Computed values

[PBE] Li2MgPd (Fm-3m, no. 225): computed band gap = 0.00 eV
[HSE06] CsLiI2 (P4/nmm, no. 129): computed band gap = 4.47 eV
[r2SCAN] Zr2IrAl3 (R-3m, no. 166): computed band gap = 0.00 eV
[r2SCAN] Tc2Al5 (C2/m, no. 12): computed band gap = 0.00 eV
[PBE0] SrCaHf2O6 (Imm2, no. 44): computed band gap = 6.51 eV
[PBE] K2ZnI4 (P21/m): computed band gap = 3.08 eV
[r2SCAN] VOsBe (Pnma, no. 62): computed band gap = 0.00 eV
[r²SCAN+U] Li3Co3Cr2O8 (F222, no. 22): computed band gap = 0.98 eV
[HSE06] Ba4Lu2Ti2O11 (Fmm2, no. 42): computed band gap = 4.43 eV
[HSEsol] Cu2SiS3 (Cmc2_1, no. 36): computed band gap = 2.43 eV [expt.: Cu2SiS3 (Cc): band gap = 2.56 eV (powder)]
[HSE06] AgPbF8 (P-1, no. 2): computed band gap = 2.26 eV
[HSE06] TlAuS2 (P2/c, no. 13): computed band gap = 1.23 eV
[HSE06] glaserite-type K3NaMo2O8 (P-3m1, no. 164): computed band gap = 6.06 eV
[r2SCAN] Co2H (P-3m1, no. 164): computed band gap = 0.00 eV
[r²SCANh] Tl2AgCuF6 (Fm-3m, no. 225): computed band gap = 1.56 eV
[HSE06] Cu2SiSe3 (Cc, no. 9): computed band gap = 1.48 eV